[r2SCAN+rVV10] MnSe (manganese selenide) (space group P-43m): ρ = 4.40 g/cc, ΔE vs. competing phases = 65 meV atom⁻¹, cohesive energy per atom = 3.95 eV/atom [experiment: MnSe (Fm-3m): density 5.45 g/cm³, cohesive energy 680 kJ/mol (heats of formation)]
[DFT (r2SCAN)] CsAgF2 (cesium silver fluoride) (space group R-3m): ΔH_f = -1.94 eV/atom
[DFT (r2SCAN)] rock-salt HgSe: cell volume per atom = 23.6 Å3/atom [experiment: HgSe (F-43m): volume 28.07 Å³/atom (diffraction)]
[DFT (r2SCAN)] RbTaF6 (space group Fm-3m): ion-clamped dielectric constant = 1.66, frequency of the softest optical mode at the Brillouin-zone center = 14 cm⁻¹, highest phonon frequency at Γ with the non-analytical term correction = 693 cm⁻¹
[DFT (r2SCAN)] Li2CO3 (space group Cc): bulk modulus = 36 GPa [experiment: Li2CO3 (C2/c): bulk modulus 31.5 GPa (powder, high-pressure neutron diffraction)]
[r2SCAN+rVV10] Ba7O2H7Cl3 (space group R3m): ρ = 4.24 g/cc, ΔE vs. competing phases = 51 meV atom⁻¹, cohesive energy per atom = 3.85 eV/atom
[DFT (r2SCAN)] LaGd2Pt2 intermetallic (space group R-3): bulk modulus = 78 GPa
[r2SCAN+U+rVV10] CsMnBr3 (space group P63/mmc): cell volume per atom = 32.1 Å3/atom [experiment: volume 32.76 Å³/atom (diffraction)]
[DFT (r2SCAN)] CeTiGe (space group I4/mmm): ΔH_f = -0.72 eV/atom
[DFT (r2SCAN)] SrAlF5 (strontium aluminum fluoride) (space group P2_1): ΔH_f = -4.04 eV/atom
[DFT (r2SCAN)] K4PdSn4 (space group C2/c): ρ = 3.85 g/cc, ΔE vs. competing phases = -19 meV atom⁻¹, cohesive energy per atom = 2.70 eV/atom
[r2SCAN+rVV10] 1T-NbTe2 (space group P-3m1), without spin polarization: ΔH_f = -0.51 eV/atom
[hybrid DFT (HSE06)] NaLi4NBr2 (space group R-3m): calculated band gap = 2.51 eV
[DFT (r2SCAN)] KPd2Sb2 (space group I4/mmm): cell volume per atom = 24.6 Å3/atom
[r2SCAN+rVV10] YC2O4Br3 (space group C2/m): calculated band gap = 4.25 eV
[linear response in PBEsol] K8Pb intermetallic (space group R-3): λ_e-ph = 0.23
[r2SCAN+rVV10] Cs2LiYF6 (space group Fm-3m): cell volume per atom = 16.6 Å3/atom
[DFT (r2SCAN)] LiTaSe2 (lithium tantalum selenide) (space group P-6m2): ΔH_f = -1.02 eV/atom
[DFT (PBE)] Pt5P2 (platinum phosphide) (space group C2/c): G-modulus = 24 GPa, E = 69 GPa
[hybrid DFT (HSE06)] Sr2SiS4 (space group Ama2): calculated minimum direct energy gap = 4.43 eV [experiment: Sr2SiS4 (monoclinic P21/m): band gap 4.35 eV (powder, diffuse reflectance)]
[DFT (r2SCAN)] La2FeGaO6 (lanthanum iron gallium oxide) (space group Amm2): magnetic moment per atom = 0.00 μ_B/atom
[r2SCAN+U] NaLaNiWO6 (space group P21/m): calculated minimum direct energy gap = 3.65 eV
[r2SCAN+rVV10] LiCaBi intermetallic (space group Pnma): ΔH_f = -0.97 eV/atom
[DFT (PBE)] LaIr2Si (lanthanum iridium silicide) (space group I4_1/amd): bulk modulus = 160 GPa
[r2SCAN+U] NiMn(BO3)2 (space group R-3): ρ = 4.49 g/cc
[DFT (r2SCAN)] CsBaSb (space group F-43m): magnetic moment per atom = 0.00 μ_B/atom
[hybrid DFT (HSE06)] Tl2BeSnTe4 (thallium beryllium tin telluride) (space group I-42m): ΔH_f = -0.33 eV/atom
[the filling of voids (a learned potential's choice of filling)] Li4PrZnSb3 (lithium praseodymium zinc antimonide) (space group R3m), element: Li: lithium atoms accommodated per host formula unit = 1
[r2SCAN+U] Sc2V3F15 (scandium vanadium fluoride) (space group Pmm2): calculated minimum direct energy gap = 1.68 eV
[r2SCAN+rVV10] NaB3O5 (space group P21): G-modulus = 31 GPa, E = 82 GPa
[hybrid DFT (HSE06)] TiI2F2 (space group Immm): calculated minimum direct energy gap = 1.43 eV
[r2SCAN+rVV10] Fe2SeS3 (space group P2_1): ΔH_f = -0.48 eV/atom